DFT results

crystal	symmetry	case	theory	calculated band gap Eg [eV]	observed
La6Sb3Se2S	C2/m	+3% uniaxial deformation along [010]	TM	0.00	-
ZnAs2	I4122	at the lattice parameters of CdAs2	TASK	0.61	unstrained ZnAs2 (P21/c): band gap 1.05 eV (a direct gap, at an unstated temperature, from exciton absorption spectra)
MgIrGa	I4mm	-	HSE	0.00	-
Pt	Fm-3m	under biaxial strain of +1.5% in the (111) plane	MGGAC	0.00	unstrained Pt (Fm-3m): band gap 0 eV (a metal, no gap)
ZnHgSe2	Cmmm	-	HSE	1.02	-
RuIr	P4/nmm	at the lattice parameters of RuNi	HSEsol	0.00	-
CrTiSi3C5	P3m1	under biaxial strain of -1% in the (0001) plane	LDA	0.00	-
Li4TiS4	I-42m	-	PBEsol+SOC	2.36	-
PbGe2	P-3m1	-	HSE	0.00	-
Mg2Mn2SeTe3	P-4m2	at the lattice parameters of Mg2Zn2SeTe3	AM05	0.26	-
MgPb4S5	Immm	-	LDA	0.25	-
Ba2MgSi	Amm2	-	PBEsol+D3(BJ)	0.00	-
MgCdZnTe3	Cm	-	DSH+SOC	2.13	-
SrCaO2	P4/mmm	at p = 8 GPa	HSE	4.88	-
MgTiO3	C2/m	at the lattice parameters of MgSiO3	AM05	3.73	unstrained MgTiO3 (geikielite, R-3): band gap 3.7 eV
Cd5MgS4TeSe	Pm	-	TASK	1.99	-